formula & symmetry & case & method & remark & result & measured \\
\hline
2H-molybdenum(IV) telluride & - & at p = 3 GPa & r²SCAN+rVV10 & - & lattice constant a 3.500 Å; lattice constant c 13.66 Å; density 8.047 g/cm³; mean distance to the nearest neighbour 2.708 Å; shortest distance from Te to its first shell of neighbours 2.708 Å; longest distance from Te to its first shell of neighbours 2.708 Å & MoTe2 (2H, P63/mmc) at ambient pressure: a = 3.519, c = 13.964 Å (slightly Te-deficient, MoTe2-x with x 0.01-0.1); MoTe2 (hexagonal, P63/mmc) at ambient pressure: density 7.7 g/cm³ (298 K) \\
L12 PtCo$_{3}$ & - & - & LDA & - & elastic Debye temperature 451.8 K & - \\
Hf2ZrTi3Al6 & C2/m & - & PBEsol & - & volume 17 Å³/atom & - \\
Ga$_{2}$Al$_{3}$As$_{3}$Sb$_{2}$ & Imm2 & biaxially strained by +3% in the (001) plane & HSE06 & - & volume 26 Å³/atom & - \\
Pt$_{2}$Pd$_{2}$CoNi$_{3}$ & C2/m & - & PBEsol & - & calculated band gap 0.0 eV & - \\
KB$_{2}$NbO$_{6}$ & R$\bar{3}$ & - & r²SCAN & - & volume 13 Å³/atom & - \\
Ti$_{2}$AlCu & P4/mmm & in the unit cell of Ti$_{2}$AlAg & r²SCAN & without LO-TO splitting & highest zone-center phonon 331 cm-1 & - \\
Be$_{3}$CdZn$_{2}$Se$_{6}$ & P3m1 & - & PBEsol & - & elastic constant C13 38.23 GPa; elastic constant C33 152.7 GPa; elastic constant C44 24.88 GPa; Poisson's ratio (Hill average) 0.298; longitudinal speed of sound in a polycrystal 4.630 km/s; transverse speed of sound in a polycrystal 2.485 km/s & - \\
YAgOSe & R$\bar{3}$m & - & MACE-MPA-0 (machine-learned potential) & - & elastic constant C44 45.94 GPa; Poisson's ratio (Hill average) 0.315; longitudinal speed of sound in a polycrystal 4.294 km/s; transverse speed of sound in a polycrystal 2.232 km/s; elastic Debye temperature 278.1 K & - \\
BaPbF6 & R-3 & - & r²SCAN & - & lattice constant a 7.448 Å; lattice constant c 7.518 Å; density 6.324 g/cm³; mean distance to the nearest neighbour 2.169 Å & - \\
HfZr2B6 & P6/mmm & - & LDA & - & formation energy -1.1 eV/atom & - \\
InAlTe$_{2}$ & Cm & - & GAM & doubtful: it relaxed to a cell whose proportions differ from the given one's by over 8% & formation energy 0.0 eV/atom & - \\
orthorhombic silicon(IV) selenide & - & - & rev-vdW-DF2 & - & volume 28 Å³/atom & volume 28.28 Å³/atom (diffraction) \\
Cs2TeBr4I2 & C2/m & - & PBEsol & doubtful: it relaxed to a cell whose proportions differ from the given one's by over 8% & lowest optical phonon at the zone centre (negative if imaginary) 14.42 cm⁻¹; mean electronic relative permittivity 4.800; long-wavelength refractive index (mean over directions) 2.191 & - \\
AgGaSe2 & P42/m & - & r²SCAN & - & density 4.462 g/cm³; mean distance to the nearest neighbour 2.452 Å; lattice constant a 6.310 Å; lattice constant c 6.271 Å; mean distance from Ag to its 2 nearest neighbours 2.495 Å & AgGaSe2 (chalcopyrite, I-42d): density 5.84 g/cm³ (X-ray) \\
H$_{2}$SO$_{4}$ (sulphuric acid) & C2/c & at p = 1.5 GPa & HSE06+D3(BJ) & without LO-TO splitting & highest zone-center phonon 3145 cm-1 & - \\
CaCd2Zn2Te5 & R3m & -0.75% uniaxial strain along [0001] & HSE06 & - & lattice constant a 4.563 Å; lattice constant c 56.93 Å; density 5.017 g/cm³; mean distance to the nearest neighbour 2.752 Å; shortest distance from Ca to its first shell of neighbours 2.968 Å; longest distance from Ca to its first shell of neighbours 3.098 Å & - \\
PdSn$_{2}$ & Fm$\bar{3}$m & - & PBEsol & doubtful & density of states within about 0.4 eV of the Fermi level 0.379 states/eV per atom & - \\
MgZn$_{5}$Se$_{6}$ & P3m1 & in the unit cell of MgZn$_{5}$S$_{6}$ & evGW@r²SCAN & - & calculated smallest direct gap 3.835 eV & - \\
Cs$_{6}$Te$_{2}$SeS & P3 & in the unit cell of Fr$_{6}$Te$_{2}$SeS & r²SCAN & - & lowest optical phonon at the zone centre (negative if imaginary) 36.86 cm⁻¹ & - \\
ZrNbS$_{3}$Te & P3m1 & - & rVV10 & - & volume 24 Å³/atom & - \\
BaCaAg2Sn2 & Imm2 & -1.5% biaxial strain in the (100) plane & r²SCAN & - & density of states within about 0.2 eV of the Fermi level 0.267 states/eV per atom; energy relative to the unstrained cell 3.133 meV/atom; mean in-plane stress, positive in tension -1.222 GPa & - \\
NbTi5C6 & P-3m1 & - & PET-OMat-S (machine-learned potential) & - & formation energy -0.8 eV/atom & - \\
NbMo$_{2}$SiC$_{4}$ & P3m1 & - & PBEsol & without LO-TO splitting & highest zone-center phonon 729 cm-1 & - \\